DFT results

[GGA-PBEsol] CdTiO3 [R32]: V/N = 11.8 A^3/atom [expt.: CdTiO3 (Pna21): volume 11.03 Å³/atom (diffraction)]
[mBJ] Mg2ZnO3 [P2/m], neutral Mg vacancy (site 1 of 3), 24-atom cell: total magnetic moment per cell = 2 μ_B, highest spin magnetic moment among all atomic sites = 0.307 μ_B
[HSE06+D3(BJ)] rhombohedral cadmium(II) iodide [No. 160]: calculated min. direct gap = 3.384 eV [expt.: CdI2 (P63mc): smallest direct gap 3.8 eV (at an unstated temperature, by optical reflectivity, on a single crystal)]
[DFT-LDA] rhombohedral Bi2Se3 [R-3m], sheet, 2 layers: electron band mass = 0.09 mₑ
[PBE+D3(BJ)] ε-indium monoselenide [No. 187], two-dimensional (2D) nanosheet, 1-layer slab: nearest-neighbor distance averaged over all atoms = 2.656 Å, z_max − z_min of the atomic positions = 5.384 Å, a-axis lattice constant = 4.013 Å
[GGA-PBEsol] monoclinic Pb6Se2STe3 [No. 8]: ΔH_mix relative to Pb2SeTe (Cm) and Pb2STe (Cm) = -1.227 meV per atom
[GGA-PBEsol] trigonal ordered CuIn0.5Al0.5O2 [No. 164], zinc incorporated on the aluminum sublattice (ZnAl), on 1 of 4 sublattice sites (remark: doubtful: it includes the strain energy of another functional's geometry): energy of substitution = 4.10 eV
[DFT-LDA] rhombohedral ordered In0.5Al0.5Sb (11-20) surface [No. 160], 11.4 Å thick (remark: doubtful: it includes the strain energy of another functional's geometry): E_surf = 0.58 J/m²
[optB88-vdW] hexagonal W2TaN3 [No. 187], neutral nitrogen vacancy (VN) (next to 6 W), 24 atoms per supercell: DOS near E_F (about ±0.4 eV) = 0.296 states/eV per atom
[RPBE] monoclinic PdPtGeSi (010) surface [No. 11], 3.6 Å thick: WF = 4.49 eV
[GGA-PBEsol] hexagonal WV2C3 [No. 190]: DOS near E_F (about ±0.4 eV) = 0.761 states/eV per atom
[MACE-MPA-0 (machine-learned potential)] rhombohedral Li5NCl2 (11-20) surface [No. 166], 3.6 Å thick: E_surf = 0.37 J/m²